First-principles data

## CaCdF4 [P4/mmm]
HSE06 results
calculated band-gap energy: 6.3 eV

## HgK$_{2}$SSe$_{3}$Sn [Cm, No. 8]
HSE06 results
calculated band-gap energy: 1.5 eV

## monoclinic Ru<sub>2</sub>As<sub>3</sub>Bi [Pm]
HSE06 results
calculated band-gap energy: 0.4 eV

## tetragonal Fe<sub>5</sub>Al<sub>4</sub>Si [P4/mmm], (110) plane strained biaxially by +1.5%
HSE06 results
remark: doubtful: the cell isn't fully relaxed
calculated band-gap energy: 0.0 eV

## BaO4Br2 [Ccce]
DD-RSH-CAM results
calculated band-gap energy: 5.5 eV

## tetragonal RbAuC<sub>2</sub> [P4/mmm], same cell size and shape as KAuC<sub>2</sub>
HSE06 results
calculated band-gap energy: 3.0 eV

## tetragonal RhPd<sub>2</sub>Sn [P4/mmm], same cell size and shape as RhNi<sub>2</sub>Sn
HSEsol results
calculated band-gap energy: 0.0 eV

## RuGa2 [Fddd]
MS1 results
calculated band-gap energy: 0.2 eV
measured: band gap = 0.36 eV (polycrystal, 95% dense, Arrhenius fit of resistivity above 500 K)